Computed values

At the HSE06+D3 level, trigonal SnSeS in P3m1, trigonal (2/2 superlattice) shows a calculated band gap of 1.6 eV. When SnSeS (alloy, P-3m1) is measured, the band gap is 1.59 eV (nanostructure, diffuse reflectance).

At the BEEF-vdW level, a freestanding sheet of NpO2F2 shows a formation energy of -3.1 eV per atom.

At the HSE level, BaRh3Pb2 in P6/mmm shows a density of states within about 0.4 eV of the Fermi level of 0.324 states/eV per atom.

At the r²SCAN level, a freestanding sheet of TaS2 (two monolayers in the same orientation, sulfur above sulfur) shows a work function of 6.1 eV.

At the WC level, FeCo2Al in Fm-3m shows a net magnetic moment of 1.2 μB per atom. When FeCo2Al (Fm-3m) is measured, the saturation moment per atom is 1.38 μB.

According to r²SCAN, rhombohedral Al2GaInN3P in R3m, rhombohedral (1/1 superlattice) has a volume of 14 Å³ per atom.

According to GGA-PBEsol, rhombohedral MoSe2F in R-3m, rhombohedral has a volume of 18 Å³ per atom.

According to r²SCAN, AlB2-type LuB2 has a density of states within about 0.4 eV of the Fermi level of 0.257 states/eV per atom, a shear modulus (Hill average) of 183.9 GPa, a Young's modulus (Hill average) of 413.0 GPa, an elastic constant C11 of 444.9 GPa, an elastic constant C12 of 45.75 GPa and an elastic constant C13 of 74.14 GPa.

At the SevenNet-l3i5 (machine-learned potential) level, orthorhombic MnNb5 in Cmmm, orthorhombic shows a bulk modulus of 177 GPa.

According to r²SCAN, orthorhombic Rh5Ir5Mn2 in Pmmm, orthorhombic (1/1 superlattice) (remark: doubtful: it includes the strain energy of another functional's geometry) has a formation energy of -0.1 eV per atom.

At the MS2 level, monoclinic Co4Ir2MoNb in Pm, monoclinic (1/1 superlattice) shows a density of states within about 0.4 eV of the Fermi level of 0.807 states/eV per atom.

According to SevenNet-l3i5 (machine-learned potential), monoclinic GaAlCu2O4 in P2/m, monoclinic (1/1 superlattice) has a shear modulus (Hill average) of 62.21 GPa, a Young's modulus (Hill average) of 165.0 GPa, a Poisson's ratio (Hill average) of 0.326, a longitudinal speed of sound in a polycrystal of 6.590 km/s, a transverse speed of sound in a polycrystal of 3.348 km/s and an elastic Debye temperature of 506.0 K.

At the GGA-PBEsol level, tetragonal GaCoFeMn in I-4m2, tetragonal (3/3 superlattice) (remark: doubtful) shows a formation energy of -0.2 eV per atom.

According to r²SCAN, rock salt PbSe in Fm-3m, cubic has a bulk modulus of 52 GPa. Experiment gives it a bulk modulus of 54 GPa (clausthalite).

According to r2SCAN+rVV10, orthorhombic WB4 in Immm, orthorhombic has a density of states within about 0.4 eV of the Fermi level of 0.087 states/eV per atom.

According to PET-OMat-S (machine-learned potential), tetragonal IrTa in P4/mmm, tetragonal has a bulk modulus of 261 GPa.